At the DFT-PBE level, Ta<sub>3</sub>NbTi<sub>2</sub>C<sub>6</sub> (space group Pm) (+1.5% biaxial strain in the (001) plane) shows a volume of 11.1 Å³/atom.
At the DFT-PBE level, B2 cesium iodide (at 2 GPa) (remark: doubtful: the pseudopotential, basis or grid may have caused an error) shows a mean electron effective mass of 0.27 m_e. Experimentally, CsI (CsCl type, Pm-3m) at ambient pressure has an electron mass of 0.42 m_e (band mass, not polaron mass).
At the rVV10 level, Ga<sub>2</sub>Al<sub>4</sub>N<sub>3</sub>Sb<sub>3</sub> (space group P3m1) shows a volume of 18.5 Å³/atom.
At the MACE-MPA-0 (machine-learned potential) level, V2MnSi (space group Fm-3m) shows a lowest optical phonon at the zone centre (negative if imaginary) of -130.8 cm⁻¹.
At the DFT-HSE06 level, a 2D form of germanium monosulfide (GeS) shows a calculated band gap of 2.40 eV.
According to MS2, Sn<sub>2</sub>Sb<sub>2</sub>Te<sub>5</sub> (space group P-1) (P-1 order with 50% unlike pairs) (remark: doubtful: it includes the strain energy of another functional's geometry) has an energy relative to the Cm order of 0.537 meV/atom.
At the DFT-PBE level, Zr<sub>2</sub>NCl (space group P-6m2) (on the lattice of Ti2NCl) shows a mean distance to the nearest neighbour of 2.297 Å and a mean distance from the Zr site to its 3 nearest neighbours of 2.225 Å.
At the GW (G0W0 from PBE) level, aluminum selenide (Al<sub>2</sub>Se<sub>3</sub>) (space group Cc) shows a calculated smallest direct gap of 3.183 eV. Experimentally, it has a band gap of 3.1 eV.
According to DFT (LDA), PbSi<sub>3</sub>O<sub>8</sub> (space group Cmmm) (remark: doubtful: it includes the strain energy of another functional's geometry) has a formation energy of -2.44 eV/atom.
At the PET-OMAD-S (machine-learned potential) level, CaBe<sub>2</sub>Sb<sub>2</sub> (space group P-3m1) shows a lowest optical phonon at the zone centre (negative if imaginary) of 40.34 cm⁻¹.
At the DFT-PBEsol level, orthorhombic zinc silicon nitride (-0.75% uniaxial strain along [100]) shows a lowest optical phonon at the zone centre (negative if imaginary) of 140.8 cm⁻¹, a mean electronic relative permittivity of 5.158 and a long-wavelength refractive index (mean over directions) of 2.271. Experiment gives ZnSiN2 (Pna21) a refractive index of 2.18 (film, at 676.4 nm, in the basal plane, TM guided mode, assumed to be n_y).
At the DFT-PBEsol level, TiWO<sub>5</sub> (space group Amm2) (+2.4% biaxial strain in the (001) plane) shows an energy relative to the unstrained cell of 22.93 meV/atom and a mean in-plane stress, positive in tension of 11.65 GPa.